Computed values

1. amorphous In-Ga-Zn oxide (In:Ga:Zn = 4:1:1), In atom (bonded to 5 O; 3.45 Å from the defect) at an O vacancy (charge +2; the missing O was bonded to 3 In and 1 Zn; nearest metals Zn at 2.1 Å, In at 2.4 Å, In at 2.7 Å, In at 2.8 Å and Ga at 3.2 Å): r2SCAN meta-GGA (remark: not checked against measurements; a learned potential made the glass; includes a lasting rearrangement of the glass; without the cell's charged background, about 0.2 eV higher per unit of positive charge; with the core hole its sign may differ) initial-state In 1s binding energy relative to the average for indium in the defect-free film -0.06 eV, initial-state In 1s core-level shift (CLS) from the same atom's binding energy in the pristine structure 0.08 eV
2. Pd-Ga compound Pd5Ga3 (Pbam, No. 55), with b the longest axis and c the shortest: r2SCAN meta-GGA lattice constant a 5.465 angstrom, b lattice parameter 10.579 angstrom, c-axis lattice parameter 4.030 angstrom [observed: a = 5.42, b = 10.51, c = 4.03 Å (diffraction, on the paper's own axes)]
3. amorphous SiO2 with 4.1 OH per nm², reaction [C4H9O3P]H* + MoO2Cl2 → [C4H9O3P]MoO2Cl* + HCl at a full inhibitor layer of butylphosphonic acid (bound by BuPO3H2 + OH* → PC4H10O3* + H2O; 3.4 per nm²), less one molecule per cell,, 1.45 nm² cell, gas at 10 Pa: transition-state theory on HSE06-D3(BJ)//r²SCAN+rVV10 (remark: not checked against measurements; one patch of a glass that a learned potential made; the slab has a lower form; with estimated vibrations) log10 of the reaction probability per impingement at T = 400 °C -0.2
4. amorphous phase of Zr2Al2O7, reaction Zr-O + HF → Zr-F + H-O of one molecule with one Zr-O bond, one representative site: d(Zr–O) = 2.38 Å, attacked Zr neighbors 7 O, leaving O neighbors 1 Al + 3 Zr, ∠Zr–O–X = 87°, 90°, 129° from this bond: rev-vdW-DF2 on r²SCAN+rVV10 geometries (remark: the same calculation in r2SCAN+rVV10 missed its lab check on reaction energies; a learned potential made the glass; other bonds change too; the search is unsure in glasses with a metal; the molecule splits at another bond first) ΔE_rxn (vs. free molecule + empty glass, negative = favourable) 0.17 eV
5. diamond (C), interstitial Fe atom (Fe(i)), net charge: +1, unpaired electrons: 1: DFT (PBEsol) (remark: from a small supercell, whose images affect the defect strongly) iron–carbon separation for the 9th to 10th closest neighbouring carbon atoms 2.01 angstrom, k_stretch(Fe–C) for the 9th–10th nearest C 8.9 eV/Å²
6. orthorhombic Hf0.5Zr0.5O2 capacitor with W(001) electrodes and 6.0 excess oxygen atoms per nm², O atom (bonded to 1 W at 1.92 Å and 2 Zr at 2.09 Å; 1.7 Å into the orthorhombic Hf0.5Zr0.5O2 from the electrode's outer plane that the polarization points towards) in a stack: r²SCAN ΔSCF (remark: atoms' shifts narrowly missed their lab check; one small model of the interface; the stack has a lower, rebuilt form; the oxide's binding energies are probably too high) O 1s binding energy relative to the Fermi level, calibrated to one measured line 530.36 eV
7. Cu (Fm-3m, No. 225), (111) cleavage with Sb replacing Cu atoms at the fracture plane, Sb areal density 4.52 nm⁻², i.e. 1 per 4 in-plane primitive cells, uncharged cell, interlayer spacing 2.06 Å at the cut: r²SCAN+rVV10 on r²SCAN geometries (remark: not checked against measurements) relaxed work of separation W_sep (both surfaces combined) 2.22 J/m^2
8. electron-induced loss of a singly charged fluorine cation from gas-phase HfF4(CO) leaving neutral HfF3(CO) and 2 free electrons: r²SCAN-D4//ωB97X-D3(BJ) (remark: not checked against measurements) thermodynamic threshold energy at 0 K 23.85 eV
9. TiN(001)/a-HfO2/TiN(001) MIM structure with 5.2 added oxygen atoms per nm², O atom (bonded to 1 Ti at 1.80 Å and 2 Hf at 2.10 to 2.50 Å; 2.8 Å from the defect's centre; 1.9 Å into the amorphous HfO2 from the electrode's outer plane) at O on N's site (in the electrode's outer plane) in a stack: LAK ΔSCF on r²SCAN geometries (remark: atoms' shifts narrowly missed their lab check; one small model of the interface; the stack has a lower, rebuilt form) O 1s CLS vs. the same atom with the defect absent 0.04 eV
10. rutile TiO2, Fe replacing Ti (Fe(Ti)), charge +1, spin 3/2, about C2v symmetry, nucleus: O with 3 Ti at 1.93 to 1.98 Å, 3.49 Å from the atom with the most spin, mean of 2 alike: HSE06 hybrid DFT (remark: this charge is never the stable one; the ground state is unsure) ¹⁷O Fermi contact term -0.44 MHz, anisotropic ¹⁷O hyperfine coupling constant b (A∥ = a + 2b) -0.38 MHz, ¹⁷O quadrupolar coupling constant CQ 1.65 MHz, ηQ 0.73, integrated spin magnetization in the atom's Voronoi volume 0.005 electrons, p-orbital spin population in the atom's PAW sphere 0.004 electrons
11. pseudomorphic Pd overlayer on Au(111): rev-vdW-DF2 (remark: the same calculation in r2SCAN+rVV10 missed its lab check on wetting) energy cost per film atom of growing monolayer 1 from strain-free bulk metal (negative when wetting is favoured) 0.25 eV, energy per atom to add ML 2, referenced to strain-free bulk metal 0.13 eV, energy per atom to add ML 3, referenced to strain-free bulk metal 0.04 eV, Δγ for the first monolayer, bulk-metal reference 0.54 J/m^2, cohesive energy per atom of the first monolayer on the substrate, including film–substrate bonding, vs. free atoms (positive = bound) 3.77 eV, energy per atom to bury the first monolayer beneath the top substrate layer -0.39 eV
12. reaction C6H6* → CHCHCHCHCHCH* on Ni(111): rev-vdW-DF2 (remark: this method missed its lab check) ETS − EIS, with the adsorbed reactant as initial state 1.14 eV, ETS − E(gas-phase reactant) -0.65 eV
13. the gas-phase reaction Hf(CH3O)3Cp + SiF(OH)(OSiH3)2 → Hf(OSiF(OSiH3)2)(CH3O)3 + CpH, second reactant: a molecular model of a silanol beside a fluoride; surface modeled: silica: ωB97M-V//ωB97X-D3(BJ) Eckart κ(T) for the highest transition state at T = 100 °C 2.7, Eckart κ(T) for the highest transition state at T = 200 °C 1.9, Eckart κ(T) for the highest transition state at T = 300 °C 1.6, Eckart κ(T) for the highest transition state at T = 400 °C 1.4
14. In-Ga-Zn oxide (amorphous, 1:1:4 metal atomic ratio), O atom (bonded to 1 In and 3 Zn; 3.66 Å from the defect) at an O vacancy (charge 0; the missing O was bonded to 4 Zn; nearest metals Zn at 1.7 Å, Zn at 1.8 Å, Zn at 2.0 Å, Zn at 2.1 Å and Zn at 2.8 Å): HSE06 on r²SCAN geometries (remark: such values missed their lab check; a learned potential made the glass; the sign means little, as η is near 1) oxygen-17 quadrupolar coupling C_Q -1.94 MHz
15. vapor-phase conversion of MoO2I2 and AlH(CH3)2 into MoH(O)2I and Al(CH3)2I by exchange of ligands: CCSD(T)//ωB97X-D3(BJ) (remark: not checked against measurements) heat of reaction ΔH at 298 K -22.5 kJ mol⁻¹
16. dissociative electron capture by Si(NCO)2 in the gas phase giving Si(NCO) + NCO⁻: B2GP-PLYP-D3(BJ)//ωB97X-D3(BJ) (remark: not checked against measurements) thermodynamic threshold energy at 0 K 1.23 eV
17. gas-phase dissociation GaMe2Et → GaMeEt + CH3: ωB97M-V//ωB97X-D3(BJ) (remark: not checked against measurements) energy required to break the bond at T = 0 K 3.22 eV
18. amorphous WO3 with an OH density of 4.1 nm⁻², as a model of native W oxide, reaction C2H3O2* + H2O → AcOH + OH* at a full inhibitor layer of acetic acid (bound by AcOH + OH* → C2H3O2* + H2O; 3.4 per nm²), 10 Pa gas pressure, 1.46 nm² cell: transition-state theory on optB88-vdW//r²SCAN+rVV10 (remark: r2SCAN+rVV10 missed its lab check on layers' densities and losses; a higher saddle may lie on the way; one patch of a glass that a learned potential made; other bonds change too; the loss may only thin the layer) lg(r_net / s⁻¹) per site, competing pathways excluded, T = 150 °C -10.8, lg(r_net / s⁻¹) per site, competing pathways excluded, T = 250 °C -8.7, lg(r_net / s⁻¹) per site, competing pathways excluded, T = 350 °C -7.2, lg(r_net / s⁻¹) per site, competing pathways excluded, T = 450 °C -6.1
19. an antiparallel bilayer of HfS2 with its upper layer shifted 1/6 of the cell's long diagonal from AbC CbA stacking, under a vertical pressure of 2 GPa, sites lettered from the bottom, anions in capitals, AbC AcB is at 1/3: r²SCAN+rVV10 (remark: not checked against measurements) relative energy (enthalpy) vs. AbC AcB stacking 73.52 meV per unit cell, spacing of the atomic planes bounding the van der Waals gap 3.110 angstrom, electrostatic potential offset between vacuum plateaus (top minus bottom) 12.2 mV
20. an O vacancy near the interface of amorphous HfO2 on amorphous InGa3Zn2O8, 4.0 Å into the amorphous InGa3Zn2O8 from interface 2, at a site bonded to 1 Ga + 3 In: r2SCAN meta-GGA (remark: one site in one model; one charge is only metastable; the glass itself may hold the carrier; includes a wider rearrangement of the stack; not converged with the cell's size; a lower structure may be missing; the same calculation in HSE06 missed its lab check) ε(+2/0) − E_VBM, a-InGa3Zn2O8 1.92 eV
21. α-Al2O3 (R-3c), vacancy of Al next to a vacancy of O, in its lowest form at each charge: HSE06 hybrid DFT (remark: the supercell may bias an open shell's anisotropy; not checked against measurements) CTL (0/-1) referenced to the valence band edge, cell volume changed hydrostatically by -1.5% 1.652 eV, CTL (0/-1) referenced to the valence band edge, cell volume changed hydrostatically by +1.5% 1.633 eV, Fermi level above EV at which the stable charge state changes between 0 and -1, with -2% biaxial strain in the (001) plane 1.624 eV, Fermi level above EV at which the stable charge state changes between 0 and -1, with +2% biaxial strain in the (001) plane 1.457 eV, (0/-1) charge transition level above the VBM at -1% strain under uniaxial stress along [100], most favorable defect orientation 1.629 eV, (0/-1) charge transition level above the VBM at +1% strain under uniaxial stress along [100], most favorable defect orientation 1.621 eV
22. gaseous AsH2(vinyl), name: vinylarsine: binary-encounter-Bethe (BEB) theory on Hartree-Fock orbitals with an ωB97M-V threshold (remark: not checked against measurements) electron-impact ionisation rate coefficient for Maxwellian electrons at kT = 2 eV 3.4e-16 m³/s, electron-impact ionisation rate coefficient for Maxwellian electrons at kT = 3 eV 2.6e-15 m³/s, electron-impact ionisation rate coefficient for Maxwellian electrons at kT = 5 eV 1.5e-14 m³/s, electron-impact ionisation rate coefficient for Maxwellian electrons at kT = 10 eV 7.4e-14 m³/s
23. amorphous Si36N22C28H54 (SiCN:H, [H] = 39 at.%), one Kr atom, at the diffusion bottleneck of one supercell, ring containing 13 Si, 10 C and 3 N, centred 1.66 Å from the nearest atom of the undistorted network, closest approach Kr···H 2.51 Å: r²SCAN on r²SCAN+rVV10 geometries (remark: not checked against measurements; the glass is a bond-switching model) percolation barrier for permeation through the glass, measured from the free gas 1.17 eV, migration energy Em (deepest site to the peak of the lowest-barrier path across the glass) 1.18 eV
24. pre-reactive complex for the protonolysis reaction MoO2F2 + CH3OH → MoO2(CH3O)F + HF in the gas phase, singlet state: ωB97X-D3(BJ) S_rel (298 K, 1 bar, separated reactants as zero) -154.3 J/(mol K), overall charge on the first reactant's atoms by Hirshfeld (stockholder) partitioning -0.23 e